HSE03 predicts that Hf4C2TeSe (space group R3m) (1 + 1 superlattice) has a theoretical bandgap of 0.00 eV.
r²SCAN gives In₃OsHf₂ (space group P6₃/mmc) a theoretical bandgap of 0.00 eV.
HSEsol predicts that a sheet of GaSe (two layers, turned 180°, Se over Se) has an EA of 3.75 eV.
r2SCAN+rVV10 gives ZrTiSe2H2Br2 (space group R3m) (2 + 2 superlattice) (remark: doubtful: it includes the strain energy of another functional's geometry) a formation energy of -1.24 eV/atom.
OFR2 predicts that ordered Mo₃Mg₀.₅Cd₀.₅ (space group Pm3̄) (1:1 superlattice) (remark: doubtful: the average over energy may be far from the value at the Fermi level itself, and can even change the other way) has a density of states within about 0.4 eV of the Fermi energy of 0.588 states/eV per atom.
r2SCAN-L predicts that Cu₃CoMg₄ (space group P4/mmm) (remark: doubtful: it includes the strain energy of another functional's geometry) has a formation energy of -0.09 eV/atom.
HSE gives AlAgPd₂ (space group P4/mmm) a theoretical bandgap of 0.00 eV.
PBEsol+D3 predicts that CuLiBaO₂ (space group Imma) (1:1 superlattice) has a hole conductivity effective mass (directional harmonic mean) of 0.895 m₀.
EAM (force field) predicts that Mo2Pd3Au3 (space group Pmmn) (2 + 2 superlattice) has a bulk modulus of 154 GPa.
MACE-MPA-0 (machine-learned potential) predicts that PbInLu₆C₂ (space group P4/mmm) (2:2 superlattice) has a formation energy of -0.61 eV/atom.
GGA-PBEsol gives RuCoFeCr (space group I4̄m2) (3:3 superlattice) (remark: doubtful) a crystallographic density Dx of 9.855 g/cm^3, a mean distance to the closest neighbouring atom of 2.501 Å, a length of lattice vector a of 3.580 Å, a lattice constant c of 21.13 Å, a mean Fe–neighbor distance (12 nearest neighbors) of 2.522 Å and a mean Co–neighbor distance (12 nearest neighbors) of 2.513 Å.
HSE predicts that Be8CoIrAl2 (space group P-4m2) (1 + 1 superlattice) has a formation energy of -0.46 eV/atom.
EAM (force field) predicts that Fe3CoPt2 (space group P2/m) has a bulk modulus of 181 GPa.
HSE gives GePoS (space group P2₁/m) a density of states within about 0.4 eV of the Fermi energy of 0.394 states/eV per atom.
GGA-PBEsol predicts that ZnSiO3 (space group R3c) has a polycrystalline transverse sound velocity of 5.116 km/s and a Debye temperature from elastic constants of 831.0 K.
GGA-PBEsol predicts that Sr₃Pb₃N₂Bi₂ (space group P3̄m1) (2:2 superlattice) has a formation energy of -0.39 eV/atom.
HSE12 gives Co₃Fe₃Pd₂Pt₂ (space group Pmm2) (1:1 superlattice) a theoretical bandgap of 0.00 eV.
GGA-PBEsol gives Co2Ni3Pt3Al4 (space group Pc) (2 + 2 superlattice) a crystallographic density Dx of 10.78 g/cm^3, a mean distance to the closest neighbouring atom of 2.479 Å, a length of lattice vector a of 5.275 Å, a cell length b of 5.410 Å, a lattice constant c of 10.88 Å and a conventional unit-cell parameter β of 101.8 °.
GGA-PBEsol gives Ni₃Fe₃C₂ (space group P312) (2:2 superlattice) a total magnetic moment per atom of 0.69 μ_B/atom.
MACE-MPA-0 (machine-learned potential) predicts that SnZnTi₆ (space group P4/mmm) (1:1 superlattice) has a formation energy of -0.19 eV/atom.
v2-sregTM gives a sheet of PbZnSeTe (two layers, turned 180°, Se over Te) (remark: doubtful) an EA of 4.28 eV.
PBEsol+DMFT gives AuPd₃Ni₂ (space group Cmmm) a theoretical bandgap of 0.00 eV.
SevenNet-0 (machine-learned potential) gives PtFeNb₂Ta₂ (space group Cmmm) (2:2 superlattice) a formation energy of -0.33 eV/atom.
r²SCAN gives Ir₂ZrSi (space group Cmcm) a volume per atom of 15.6 A^3/atom.
WC gives L12 Pt₃Fe (remark: not the ground state) a total magnetic moment per atom of 1.07 μ_B/atom. In the lab, Pt3Fe (disordered, Fm-3m) shows a saturation moment per atom of 1 μB (disordered by plastic deformation, 24.9 at.% Fe).
GGA-PBEsol gives AgNiCo₄ (space group Amm2) a formation energy of 0.21 eV/atom.
PET-OMat-S (machine-learned potential) gives InAgS₂ (space group R3̄m) a volume per atom of 20.3 A^3/atom. When it is measured, the volume is 19.76 Å³/atom (diffraction).
rev-vdW-DF2 predicts that TlLiBr₂Cl₂ (space group Cm) (1:1 superlattice) has a bulk modulus of 18 GPa.
PET-OMat-S (machine-learned potential) predicts that Ni₂PtPdGe₂ (space group P2₁/m) (2:2 superlattice) has a bulk modulus of 171 GPa.
r²SCAN predicts that Tl₆Zr (space group Fm3̄m) has a formation energy of 0.07 eV/atom.
revTPSS gives GaAlMg₂Y₂La₂ (space group P4mm) (1:1 superlattice) (remark: doubtful: it includes the strain energy of another functional's geometry) a formation energy of -0.31 eV/atom.
optB86b-vdW gives IrGe (space group Pnma) (remark: doubtful) a refractive index n (λ = 589 nm) of 3.399.